Formula	Space group	Case	observed	Method	Remark	Result
La2ScInO6	P21/c	(010) surface, 5.7 Å film	-	DFT (LDA)	-	E_vac − E_VBM 5.2 eV
monoclinic LiPtCaSr	Cm, #8	-	-	DFT-PBEsol	-	ΔH_f -0.5 eV/atom
AgZn4	C2/m	(001) surface, 11.6 Å film	-	r2SCAN+D4	-	surface energy per unit area 1.1 J/m²
monoclinic SnIn₂Au₃	P2₁/m, #11	-	-	DFT-PBEsol	-	separation of the closest pair of atoms 2.725 angstrom
trigonal AlCu₃	P3m1, #156	(112̄0) facet, t_film = 6.6 Å	-	rev-vdW-DF2	doubtful: it includes the strain energy of another functional's geometry	surface energy per unit area 1.4 J/m²
sphalerite-type CdSe	-	-	band gap = 1.7 eV (sphalerite, 300 K, direct)	DFT-PBEsol	-	computed max. energy gap near E_F 0.474 eV; computed gap between the highest occupied and lowest unoccupied levels 0.474 eV
rhombohedral Ni₂Co₃Fe₂	R3m, #160	(112̄0) facet, t_film = 3.7 Å	-	DFT-PBEsol	-	magnetic moment 1.8 μB per atom
BiTeCl	P63mc	sheet, 3 layers	-	rev-vdW-DF2	doubtful	CBM depth below vacuum 4.2 eV
BaSr2Cu	R3m	La substituting for Sr (site 2 of 2), 1 in 14	-	r2SCAN+SOC	-	ΔE_sub 0.1 eV
Zr2Pd4ZnAl	P-3m1	(10-10) surface, 7.4 Å film	-	DFT (LDA)	-	electron work function 4.2 eV
monoclinic HfZn₂O₄	C2/m, #12	-	-	MS-B86bl	-	ΔH_f -2.2 eV/atom
monoclinic Al₄Ni₂Co₃Ru₃	P2/m, #10	-	-	DFT-PBEsol	-	compression modulus 217 GPa
tetragonal CuBaAs	I4₁md, #109	(100) facet, t_film = 4.4 Å	-	rev-vdW-DF2	-	E_vac − E_VBM 2.0 eV
La2YIn3Se6	C2/m	-	-	DFT-r2SCAN	-	average volume per atom 31 Å3/atom
Li3MoO3F3	R3	neutral Mo vacancy, 40-atom cell	-	HISS	-	computed max. energy gap near E_F 6.292 eV; computed gap between the highest occupied and lowest unoccupied levels 6.292 eV
Ti4WRu3	P4/mmm	Zr substituting for Ti (8-fold site), 1 in 16	-	DFT-r2SCAN	-	electronic density of states near the Fermi level (within about 0.4 eV) 0.525 states/eV per atom
trigonal TiZrN₂	P3m1, #156	-	-	DFT-PBEsol	-	electronic density of states near the Fermi level (within about 0.4 eV) 0.359 states/eV per atom
Na2CoSnO4	P2/m	F substituting for O (3-fold site), 1 in 16	-	DFT-PBEsol	-	ΔE_sub -0.5 eV
rhombohedral AlFe₃Y₂	R3̄m, #166	neutral oxygen at an interstitial site, calculated in a cell of 24 atoms	-	DFT-HSE06	-	electronic density of states near the Fermi level (within about 0.4 eV) 0.502 states/eV per atom; spin polarisation near the Fermi level -18.92 %; net μ_spin per cell 28.18 μB; maximum spin magnetic moment on a single atom 3.038 μB
cubic PtSbTe	P2₁3, #198	-	a = 6.48 Å	DFT-r2SCAN	-	cell length a 6.604 angstrom
cubic InPt₄Ba	F4̄3m, #216	substitutional strontium on the barium site, 1/4 substitution	-	PBEsol+SOC	-	electronic density of states near the Fermi level (within about 0.4 eV) 0.450 states/eV per atom
orthorhombic Ag₈V₅Ti	Amm2, #38	-	-	DFT-PBEsol	doubtful	electronic density of states near the Fermi level (within about 0.4 eV) 0.947 states/eV per atom; spin polarisation near the Fermi level 13.20 %; maximum spin magnetic moment on a single atom 1.773 μB
La3CrAlS7	P63	As substituting for S (site 1 of 3), 1 in 14	-	r2SCAN+rVV10	-	net μ_spin per cell 7 μB; maximum spin magnetic moment on a single atom 3.253 μB
orthorhombic Ge₂SnSiO₈	Imm2, #44	-	-	MACE-MPA-0 (machine-learned potential)	-	average volume per atom 10 Å3/atom
orthorhombic In₄PAsSb₂	Amm2, #38	substitutional sulfur on the arsenic site, 1/4 substitution	-	PET-OMAD-S (machine-learned potential)	-	ΔE_sub -0.5 eV
hexagonal Ga₅InSr₅	P6̄m2, #187	neutral missing gallium atom (4-fold site), calculated in a cell of 33 atoms	-	r2SCAN+SOC	-	electronic density of states near the Fermi level (within about 0.4 eV) 0.508 states/eV per atom
tetragonal Au₃Y₂Ca	P4/mmm, #123	(101) facet, t_film = 10.1 Å	-	optB88-vdW	-	electron work function 3.6 eV
tetragonal AuRuTi₂	P4/mmm, #123	(110) facet, t_film = 8.6 Å	-	DFT-HSE06	-	electronic density of states near the Fermi level (within about 0.2 eV) 0.696 states/eV per atom
tetragonal BeGeSb₂	I4̄2d, #122	(110) facet, t_film = 10.3 Å	-	DFT-r2SCAN	-	E_vac − E_VBM 4.8 eV
rhombohedral Sc₃S₂	R3̄m, #166	(112̄0) facet, t_film = 5.3 Å	-	HISS	-	electronic density of states near the Fermi level (within about 0.2 eV) 0.678 states/eV per atom
Ba2Sr2Pd	P4/mmm	neutral Pd vacancy, 30-atom cell	-	DFT-r2SCAN	-	mean radial displacement of the defect's first coordination shell (positive outward) 0.088 angstrom; greatest distance moved by any host atom 0.103 angstrom
rhombohedral Cu₃Ni	R3̄m, #166	-	-	DFT (LDA)	-	electronic density of states near the Fermi level (within about 0.4 eV) 0.634 states/eV per atom